Calculated properties

compound, symmetry, system, experiment, method, result
monoclinic BaSeO3, #11, -, -, hybrid DFT (HSE06), net magnetic moment μ 0.00 μB/atom
tetragonal Sc5GeTe4, #87, (001) face, -, DFT (r2SCAN), work function Φ 3.37 eV
alpha-Hf, -, no spin, Hf (P63/mmc): volume = 22.38 Å³/atom (diffraction), r²SCAN+rVV10, cell volume per atom 22.1 Å³ per atom
tetragonal ThMo2Ge2C, #123, (101) face, -, r²SCAN+rVV10, work function Φ 4.25 eV
tetragonal GeSiO4, #82, (112) face, -, DFT (r2SCAN), E_surf 1.45 J/m2
monoclinic Ti8Si, #12, (31-3) face, -, DFT-PBEsol, E_surf 2.14 J/m2
cubic Cu6CdGeS8, #216, -, -, hybrid DFT (HSE06), cell volume per atom 18.8 Å³ per atom
bulk Janus 2H-MoSeS, -, -, -, "the study of doping limits (r²SCAN+rVV10, against HSE06's band edges)", p-type pinning energy relative to the VBM -1.55 eV; CBM energy minus n-type Fermi-level pinning energy -0.95 eV